DFT results

1. InSb3Te6, two-dimensional (2D) nanosheet: DFT (PBEsol) (remark: doubtful) electron affinity (EA) 4.68 eV
2. Hf3Zr2S10, sheet, +1% uniaxial strain along a shortest lattice vector: RPBE electron affinity (EA) 5.10 eV
3. tetragonal KAgIn2Se4 [No. 82], 2 GPa: HSEsol (remark: doubtful: the step to a band edge, which was taken from another method's bands, may not hold here) theoretical minimum direct band gap 0.998 eV
4. SnGeSiS6 [Cc], -3% biaxial strain in the (001) plane, other dimensions held: r2SCAN meta-GGA (remark: doubtful) harmonic average of the effective mass of holes over crystal directions 1.062 mₑ
5. TiN [Fm-3m], on the lattice of HfN: PBE+SOC DOS near EF (about ±0.2 eV) 0.544 states/eV per atom, Fermi-surface average of vF 5.769 10⁵ m/s
6. SiGeN2O [P21], +1% biaxial strain in the (100) plane: HSE06@PBE theoretical band gap 5.27 eV
7. ordered SnS0.75Se0.25, two-dimensional (2D) nanosheet, under an in-plane biaxial strain of +2.25%: MACE-MPA-0 (machine-learned potential) strain energy Es 6.306 meV atom⁻¹, mean in-plane stress (σxx + σyy)/2 (negative in compression) 1.859 N/m
8. cubic LaB6 [No. 221], 4 GPa: DFT (PBEsol) volume 9.9 Å³/atom [experiment: LaB6 (Pm-3m) at ambient pressure: volume 10.26 Å³/atom (diffraction)]
9. ordered BiAsSe0.5Te2.5, two-dimensional (2D) nanosheet: DFT-LDA (remark: doubtful) ionisation energy 5.03 eV
10. hexagonal Li6CuGa [No. 187]: DFT-LDA DOS near EF (about ±0.2 eV) 0.368 states/eV per atom
11. monoclinic Hg2ZnTe3 [No. 5], uniaxial ε_[100] = +1%, ε⊥ = 0: DFT (PBE) minimum optical phonon frequency ω_min at the Γ point (imaginary modes negative) 22.27 cm-1
12. In2Ga3As5 [R3m]: r2SCAN meta-GGA crystallographic density Dx 5.395 g/cm³, average nearest-neighbor distance 2.499 angstrom, a-axis lattice constant 4.132 angstrom, lattice parameter c 50.80 angstrom, mean distance between the arsenic site and the 4 closest atoms 2.535 angstrom
13. trigonal AgCu2Al [No. 156], 7.5 GPa: DFT (PBEsol) a-axis lattice constant 4.166 angstrom, lattice parameter c 10.28 angstrom, crystallographic density Dx 8.447 g/cm³, average nearest-neighbor distance 2.479 angstrom, smallest first-neighbour distance of silver 2.538 angstrom, longest Ag bond length in the first coordination shell 3.077 angstrom
14. rhombohedral Li2SbPO6 [No. 148]: vdW-DF-C09 Debye temperature from elastic constants 735.4 K
15. cubic perovskite SrNbO3 [Pm-3m], at 5 GPa: DFT (PBE) volume 13.0 Å³/atom [experiment: SrNbO3 (Pnma) at ambient pressure: volume 13.07 Å³/atom (diffraction)]
16. alpha-AgF2 [No. 61]: DFT-LDA volume 12.8 Å³/atom [experiment: volume 13.59 Å³/atom (diffraction)]
17. orthorhombic Ca3PbF8 [No. 65]: DFT (PBE) longest Pb bond length in the first coordination shell 2.543 angstrom
18. monoclinic ordered Sn0.25Si0.75O2 [No. 5]: DFT-LDA harmonic average of the effective mass of holes over crystal directions 2.423 mₑ, modulus of rigidity (Hill average) 22.10 GPa, modulus of elasticity (Hill average) 52.16 GPa
19. monoclinic Al3AsSb2 [No. 8]: r2SCAN meta-GGA crystallographic density Dx 4.064 g/cm³, average nearest-neighbor distance 2.551 angstrom, a-axis lattice constant 7.362 angstrom, cell length b 12.76 angstrom, lattice parameter c 7.368 angstrom, lattice angle β of the conventional cell 109.4 deg
20. GeO2 [P213]: DFT-LDA (remark: doubtful) harmonic average of the effective mass of holes over crystal directions 6.196 mₑ
21. orthorhombic SnTeO4 [No. 65]: r2SCAN meta-GGA (remark: doubtful: it includes the strain energy of another functional's geometry) formation energy per atom -1.27 eV/atom
22. hexagonal FeRh2Ni [No. 187], using the FeCo2Ni cell parameters: DFT (PBE) net spin moment 0.41 μB/atom
23. hexagonal WS3 [No. 191]: DFT-LDA DOS near EF (about ±0.4 eV) 0.578 states/eV per atom
24. orthorhombic GdCo8P5 [No. 59]: PBE+U formation energy per atom -0.72 eV/atom
25. monoclinic In4Sb2STe8 [No. 12]: r2SCAN meta-GGA theoretical band gap 0.00 eV
26. tetragonal Li2VNbO6 [No. 83]: SevenNet-l3i5 (machine-learned potential) modulus of rigidity (Hill average) 85.88 GPa, modulus of elasticity (Hill average) 214.3 GPa, C11 216.6 GPa, C12 102.2 GPa, C13 61.77 GPa, C33 419.3 GPa
27. orthorhombic RuCr2MoN4 [No. 25]: SevenNet-0 (machine-learned potential) formation energy per atom -0.14 eV/atom
28. orthorhombic MnCoPd2 [No. 47], -1.2% equibiaxial strain in (100): DFT (PBE) DOS near EF (about ±0.2 eV) 0.845 states/eV per atom, Fermi-surface average of vF 2.976 10⁵ m/s, spin polarization near EF -63.91 %, max. atomic spin moment ms 3.705 μB, strain energy Es 3.893 meV atom⁻¹, avg. in-plane stress (+ = tension) -3.730 GPa
29. monoclinic YLaAl2O6 [No. 14]: SevenNet-l3i5 (machine-learned potential) minimum optical phonon frequency ω_min at the Γ point (imaginary modes negative) -86.56 cm-1
30. orthorhombic Ru3Ir [No. 44], +0.8% equibiaxial strain in (100): DFT (PBE) theoretical band gap 0.00 eV
31. monoclinic IrNi3Si4 [No. 6]: r2SCAN meta-GGA formation energy per atom -0.55 eV/atom
32. tetragonal RuFeAl2 [No. 123]: r2SCAN meta-GGA (remark: doubtful) net spin moment 0.48 μB/atom